Calculated properties

[DFT-PBEsol] MgZn6Te7 (space group R3m), V_Zn[0] center (site 6 of 6), 42-atom supercell (remark: doubtful): theoretical widest gap near the Fermi level = 0.924 eV
[DFT-HSE06] HgAl2SeTe3 (space group P1), Sb substituting for Se, 1 in 5: theoretical widest gap near the Fermi level = 1.026 eV, theoretical gap between filled and empty levels = 1.026 eV, net spin moment of the cell = 1 μB, largest spin moment on one atom = 0.342 μB
[DFT-HSE06] Cu2CdGeS2Te2 (space group C2): theoretical widest gap near the Fermi level = 1.142 eV, theoretical gap between filled and empty levels = 1.142 eV
[DFT-HSE06] Ga3Al4P2As5 (space group R3m), Ge_As center (site 1 of 5), substituted fraction x = 1/15: theoretical widest gap near the Fermi level = 1.255 eV, theoretical gap between filled and empty levels = 0.000 eV
[PBE0-1/3] Sc7CoCl12 (space group R-3): theoretical widest gap near the Fermi level = 2.025 eV, theoretical gap between filled and empty levels = 2.025 eV
[DFT-HSE06] Cs2PdSb2 (space group C2/c), Cu_Pd center, substituted fraction x = 1/6: theoretical widest gap near the Fermi level = 1.165 eV, theoretical gap between filled and empty levels = 0.000 eV
[SCAN] GaAl5PAs5 (space group R3), V_As[0] center (site 1 of 3), 24-atom supercell (remark: doubtful): theoretical widest gap near the Fermi level = 0.526 eV
[GAM] CsBeBr3 (space group Cmc21), S_Br center (next to 2 Be), substituted fraction x = 1/18: theoretical widest gap near the Fermi level = 3.364 eV, theoretical gap between filled and empty levels = 0.971 eV
[DFT-HSE06] SrCu2GeS4 (space group P3221), neutral S interstitial, 24-atom cell: theoretical widest gap near the Fermi level = 1.221 eV, theoretical gap between filled and empty levels = 0.477 eV [measured: undoped SrCu2GeS4 (trigonal): band gap 2.8 eV]
[DFT-r2SCAN] Ba3MgTaNbO9 (space group P3m1), Nb_i[0] center, 30-atom supercell: theoretical widest gap near the Fermi level = 1.765 eV, theoretical gap between filled and empty levels = 0.357 eV
[r²SCAN+D3(BJ)] In3GaSe2S2 (space group Pm), P_S center (site 1 of 4), substituted fraction x = 1/8: theoretical widest gap near the Fermi level = 0.757 eV, theoretical gap between filled and empty levels = 0.000 eV
[DFT-HSE06] Cd6Hg2PS7 (space group Imm2), distant pair: theoretical widest gap near the Fermi level = 1.230 eV, theoretical gap between filled and empty levels = 0.000 eV
[HISS] NaCuTiS3 (space group Pnma), Ni substituting for Cu, 1 in 8: theoretical widest gap near the Fermi level = 1.387 eV, theoretical gap between filled and empty levels = 1.387 eV, net spin moment of the cell = 1 μB, largest spin moment on one atom = 0.938 μB
[DFT-HSE06] Mg3V2O8 (space group Cmce), Ca substituting for Mg (site 2 of 2), 1 in 6: theoretical widest gap near the Fermi level = 5.090 eV, theoretical gap between filled and empty levels = 5.090 eV [measured: undoped Mg3V2O8 (Cmce): optical gap 3.85 eV (fundamental absorption boundary, optical absorption)]
[PBEsol0] Mg2FeH6 (space group Fm-3m), V_Fe[0] center, 36-atom supercell (remark: doubtful: the run may have ended in a false, metastable or unconverged electronic or spin state): theoretical widest gap near the Fermi level = 1.674 eV, theoretical gap between filled and empty levels = 0.000 eV
[HSE06+D3(BJ)] Bi4Sb2Se4Te5 (space group P1), Pb substituting for Sb (next to 4 Se and 2 Te), 1 in 4: theoretical widest gap near the Fermi level = 0.385 eV, theoretical gap between filled and empty levels = 0.000 eV
[DFT-HSE06] PbBiO2F (space group P21/m): theoretical widest gap near the Fermi level = 3.232 eV, theoretical gap between filled and empty levels = 3.232 eV
[r²SCAN+D3(BJ)-ATM] Rb4AuBr3 (space group Cmmm), Br_i[0] center, 32-atom supercell: theoretical widest gap near the Fermi level = 1.930 eV, theoretical gap between filled and empty levels = 0.886 eV
[r²SCAN0] Ga4Al2N5P (space group Cm): theoretical widest gap near the Fermi level = 1.885 eV, theoretical gap between filled and empty levels = 1.885 eV
[HSE06+D3(BJ)] beta-V2O5: theoretical widest gap near the Fermi level = 2.899 eV, theoretical gap between filled and empty levels = 2.899 eV [measured: V2O5 (orthorhombic layered (Pmmn)): optical gap 2.3 eV (single crystal, 300 K, transmission EELS)]
[optB88-vdW] Mg6La3Zn3AsP8 (space group P-62m), middle dopant–dopant configuration: theoretical widest gap near the Fermi level = 0.680 eV, theoretical gap between filled and empty levels = 0.680 eV
[HISS] Na2ThAg2Se4 (space group C2/m): theoretical widest gap near the Fermi level = 2.354 eV, theoretical gap between filled and empty levels = 2.354 eV
[WC] Sr2MgS3 (space group P-3m1), Li_i[0] center, 24-atom supercell: theoretical widest gap near the Fermi level = 2.470 eV, theoretical gap between filled and empty levels = 0.000 eV
[LC-ωPBE] CuRb5Sb2 (space group R-3m), K incorporated on the Rb sublattice (next to 8 Rb and 6 Sb), 1 out of 20: theoretical widest gap near the Fermi level = 5.666 eV, theoretical gap between filled and empty levels = 5.666 eV
[DFT-HSE06] ordered Sn0.2Si0.8 (space group Cm), B_Si center (site 2 of 5), substituted fraction x = 1/24: theoretical widest gap near the Fermi level = 0.305 eV, theoretical gap between filled and empty levels = 0.000 eV
[mBJ] monoclinic Sr2SiO4, In_Si center, substituted fraction x = 1/4: theoretical widest gap near the Fermi level = 2.710 eV, theoretical gap between filled and empty levels = 2.523 eV
[DFT-HSE06] delafossite LaCuO2 (space group R-3m), Eu_La center, substituted fraction x = 1/8 (remark: doubtful): theoretical widest gap near the Fermi level = 2.392 eV
[optB88-vdW] BaZrSiO5 (space group C2/c): theoretical widest gap near the Fermi level = 4.051 eV, theoretical gap between filled and empty levels = 4.051 eV
[HSE12+SOC] antiperovskite Ca3SnO (space group Pm-3m), Ba substituting for Ca, 1 in 21: theoretical widest gap near the Fermi level = 0.249 eV, theoretical gap between filled and empty levels = 0.249 eV
[DFT-HSE06] ordered MgSe0.5Te0.5 (space group R3m), S_Se center, substituted fraction x = 1/16: theoretical widest gap near the Fermi level = 2.586 eV, theoretical gap between filled and empty levels = 2.586 eV
[sX-LDA] 2H-Ge, Ni_Ge center, substituted fraction x = 1/48 (remark: doubtful): theoretical widest gap near the Fermi level = 0.535 eV, net spin moment of the cell = 0.000 μB
[MN15] Ga2Te5 (space group I4/m): theoretical widest gap near the Fermi level = 2.924 eV, theoretical gap between filled and empty levels = 2.924 eV [measured: Ga2Te5 (I4/m): smallest direct gap 1.36 eV (film, optical absorption corrected for scattering)]